Ge1 Sn1 [P6₃/mmc, hexagonal]
functional: DFT-PBE
average volume per atom: 25.0 Å3/atom

Sn2GePb [Pm]
functional: LAK
remark: doubtful: it includes the strain energy of another functional's geometry
E_form: 0.13 eV atom⁻¹

alpha-quartz germanium dioxide
functional: rigid-ion Morse (force field)
elastic stiffness coefficient c44: 19.72 GPa
polycrystalline Poisson's ratio ν (Hill average): -0.131
polycrystalline longitudinal sound velocity: 3.317 km/s
transverse acoustic velocity vT in polycrystalline form: 2.478 km/s
elastic-constant Debye temperature TD: 310.6 K
experiment: C44 38.6 GPa (single crystal, Brillouin scattering), longitudinal speed of sound 4.1 km/s (α-quartz, polycrystal), transverse speed of sound 2.55 km/s (α-quartz, polycrystal); GeO2 (amorphous): Poisson's ratio 0.192, Debye temperature 309 K (low-temperature limit)

Cd2 Mg2 Se3 Te1 [Cm, monoclinic], (001) plane strained biaxially by +2.4%
functional: PBE+D3(BJ)
calculated lowest direct bandgap: 1.195 eV

Ge1 Hf1 N8 Si3 Sn1 [Pm, monoclinic], pressurized to 6 GPa
functional: DFT-PBEsol
remark: doubtful
hole effective mass (harmonic mean over directions): 1.443 m0

2H-tungsten diselenide
functional: GW (G₀W₀@PBEsol)
calculated electronic band gap: 1.21 eV
experiment: band gap 1.2 eV (layer-type)

MgCdSn2O6 [R3]
functional: hybrid DFT (HSE06)
calculated lowest direct bandgap: 3.310 eV

Mo5 Ta3 [Pmmm, orthorhombic], (010) plane strained biaxially by -3%
functional: PET-MAD-S 1.6 (machine-learned potential)
elastic strain energy: 29.04 meV atom⁻¹
average in-plane normal stress (+ tensile, − compressive): -10.07 GPa

lithium niobate [Pm-3m, cubic]
functional: GW (G₀W₀@LDA)
calculated electronic band gap: 2.83 eV
experiment: LiNbO3 (R3c): optical gap 3.91 eV (UV absorption edge at an absorption coefficient of 20 cm-1)

Cu5NiSn2 [Amm2]
functional: PET-OMat-S (machine-learned potential)
E_form: -0.03 eV atom⁻¹

Al1 La2 O6 Sc1 [P4/mmm, tetragonal], pressurized to 4 GPa
functional: r2SCAN+rVV10
calculated lowest direct bandgap: 3.463 eV

Na2CoO2F [P-3m1]
functional: PBE+U
net magnetization: 0.00 μB per atom